S2 Se4 Ti1 W2 in P3m1 (-3.6% uniaxial strain along [11-20]) was studied in r2SCAN+D3(BJ), where its mean transverse strain equals 0.665 %. Al1 Ba2 O4 in I4/mmm was studied in PBEsol, where its elastic constant C33 equals 158.5 GPa, its elastic constant C44 equals 39.01 GPa, its Poisson's ratio (Hill average) equals 0.308, its longitudinal speed of sound in a polycrystal equals 5.101 km/s, its transverse speed of sound in a polycrystal equals 2.685 km/s and its elastic Debye temperature equals 368.4 K. Within PBEsol, magnesium antimonate in P3̄1m (remark: doubtful) is found to have a hole mass (harmonic mean over directions) of 3.045 m_e. Ge1 Sc2 Te4 in Fd3̄m was studied in r2SCAN, where its elastic constant C44 equals 8.19 GPa, its Poisson's ratio (Hill average) equals 0.410, its longitudinal speed of sound in a polycrystal equals 3.292 km/s, its transverse speed of sound in a polycrystal equals 1.285 km/s and its elastic Debye temperature equals 136.1 K. Sn2Pb3Si3 in Amm2 (+1.5% biaxial strain in the (001) plane) was studied in PBEsol, where its energy relative to the unstrained cell equals 2.665 meV/atom and its mean in-plane stress, positive in tension equals 0.895 GPa. Within LDA, I2 Pd1 Te1 in P2₁/m (+0.75% shear strain between [100] and [010]) (remark: doubtful: this method may have relaxed the cell to another structure than the given one) is found to have a density of states within about 0.2 eV of the Fermi level of 0.146 states/eV per atom. Ta5Hf2 in I4/mmm was studied in PET-OMAD-S (machine-learned potential), where its shear modulus (Hill average) equals 27.86 GPa, its Young's modulus (Hill average) equals 78.15 GPa, its elastic constant C11 equals 164.9 GPa, its elastic constant C12 equals 124.9 GPa, its elastic constant C13 equals 117.4 GPa and its elastic constant C33 equals 158.6 GPa. F6 Mg1 V1 in C2/m (+1% biaxial strain in the (100) plane) was studied in MACE-MPA-0+D3(BJ) (machine-learned potential), where its volume equals 14.7 Å³/atom. YCl3 in P63/m was studied in PBEsol, where its bulk modulus equals 39 GPa. cubic PbZrO3 in Pm-3m was studied in r2SCANh+SOC, where its calculated band gap equals 3.11 eV. Hg2 Pb3 S3 Te2 in I4̄m2 (on the lattice of Cd3Hg2S3Te2) was studied in vdW-DF3-opt1, where its calculated smallest direct gap equals 0.604 eV. Fe1 S4 W3 in P1̄ was studied in HSE06, where its magnetic moment equals 0.50 μB/atom. Cu2 O10 P2 U1 in C2/m (+3% biaxial strain in the (010) plane, other dimensions held) was studied in HSE06, where its calculated smallest direct gap equals 3.746 eV and its largest spin moment on one atom equals 0.787 μB. Fe1 Sb1 Sc1 in P6₃mc was studied in SevenNet-0 (machine-learned potential) (remark: doubtful: it relaxed to a cell whose proportions differ from the given one's by over 8%), where its lowest optical phonon at the zone centre (negative if imaginary) equals 80.35 cm⁻¹. Ca2 O5 Sc2 in P4/mmm was studied in PBEsol, where its calculated smallest direct gap equals 2.335 eV. Within mBJ, Ba4 Bi3 Li1 O12 in Im3̄m (+2% uniaxial strain along [111]) is found to have a calculated smallest direct gap of 1.869 eV. Co1 Ni1 Pt1 Si3 in Pmm2 (-0.5% biaxial strain in the (100) plane) was studied in PET-OMat-S (machine-learned potential) (remark: doubtful: it relaxed to a cell whose proportions differ from the given one's by over 8%), where its volume equals 13.8 Å³/atom. In the lab, Pd (Fm-3m) shows a volume of 14.71 Å³/atom (diffraction). Within PBEsol, body-centered cubic palladium is found to have a volume of 14.7 Å³/atom. η-AuSn₄ in Ccce was studied in LDA (remark: doubtful: the k-mesh, or the interpolation on it, may be too coarse), where its density of states within about 0.2 eV of the Fermi level equals 0.414 states/eV per atom. Within HSE06+D3, C26H8F4N4S2 in P21/c (at 1.5 GPa) (remark: doubtful) is found to have an electron effective mass of 1.59 m_e. As measured, unstrained TiOCl (orthorhombic FeOCl type, Pmmn) has a band gap of 2.0 eV (optical spectroscopy). Within rev-vdW-DF2, titanium(III) oxychloride in Pmmn (-2.25% uniaxial strain along [010]) is found to have a calculated band gap of 0.00 eV. Within SevenNet-l3i5 (machine-learned potential), VTi5ZrN7 in R3m (remark: without LO-TO splitting) is found to have a highest zone-center phonon of 634 cm-1. Within PET-MAD-S 1.6+D3(BJ) (machine-learned potential), C₁₂H₄F₄Cl₂Se₂ in P1̄ (-1% uniaxial strain along [010]) is found to have a volume of 13.4 Å³/atom. H4 I1 In1 Na2 O4 in P4/nmm was studied in HSE06, where its calculated smallest direct gap equals 4.416 eV and its hole mass (harmonic mean over directions) equals 1.570 m_e.